crystal & space group & case & functional & result & measured \\
\hline
In2GaP3 & I-4m2, no. 119 & ε_biax = -2.25% in the (001) plane & SCAN & calculated lowest direct bandgap 1.213 eV & - \\
Ba2OTe & P4/nmm, no. 129 & +4.5% shear deformation between [001] and [100] & HSE & calculated lowest direct bandgap 2.630 eV & Ba2OTe (P4/nmm): optical gap 2.93 eV (for light polarised perpendicular to c, at an unstated temperature, by optical absorption, on a thin flake of a single crystal) \\
Cd3HgSTe3 & Pm, no. 6 & pressurized to 3 GPa & mBJ & calculated lowest direct bandgap 1.235 eV & - \\
In5As2Sb3 & R3m, no. 160 & ε_biax = -0.75% in the (11-20) plane & r2SCAN0 & calculated lowest direct bandgap 0.626 eV & unstrained InAs0.4Sb0.6 (alloy, F-43m): optical gap 0.1 eV (298 K, approximate composition of gap minimum; may be raised by Moss-Burstein shift, optical absorption) \\
SbTeS2 & P1, no. 1 & in the unit cell of AsTeS2 & HSE06+D3(BJ) & calculated lowest direct bandgap 1.040 eV & - \\
HfSnO4 & I41/amd, no. 141 & - & WC & calculated lowest direct bandgap 2.256 eV & - \\
In2CH2 & P-3m1, no. 164 & - & HSE & calculated lowest direct bandgap 1.795 eV; elastic tensor component C11 114.4 GPa; elastic tensor component C12 30.53 GPa; elastic tensor component C13 0.47 GPa; elastic tensor component C33 5.01 GPa; elastic tensor component C44 0.27 GPa & - \\
RbK2ReO4 & I-4, no. 82 & under biaxial strain of +1.6% in the (001) plane, other dimensions fixed & r2SCAN+rVV10 & calculated lowest direct bandgap 2.547 eV & - \\